Computed values

Task: estimate the revTPSS result for ordered Ge$_{0.25}$Si$_{0.75}$O$_{2}$ [P3m1] (remark: doubtful: it includes the strain energy of another functional's geometry).
Answer: ΔH$_{f}$ -2.4 eV/atom

Q: What does PET-MAD-S 1.6 (machine-learned potential) give for ordered Hf$_{0.5}$Ti$_{0.5}$O$_{2}$ [I4$_{1}$/amd]?
A: The cell volume per atom is 12 A^3/atom.

Q: What does GFN1-xTB (tight binding) give for Sn [Ia-3]?
A: The cell volume per atom is 30 A^3/atom.
In the lab, Sn (I41/amd) shows a volume of 27.05 Å³/atom (diffraction).

Task: estimate the DFT-PBEsol result for the yttrium antimonide Y$_{5}$Sb$_{3}$ [P6$_{3}$/mcm] (-1% uniaxial strain parallel to [1$\bar{1}$00]).
Answer: cell parameter a 8.820 Å, length of lattice vector c 6.245 Å, theoretical density 6.349 g cm⁻³, mean nearest-neighbour distance 3.042 Å, shortest Y nearest-neighbour distance 3.006 Å and first-shell Y bond distance (max.) 3.817 Å
In experiments on unstrained Y5Sb3 (P63/mcm), a = 8.889, c = 6.326 Å (powder X-ray diffraction).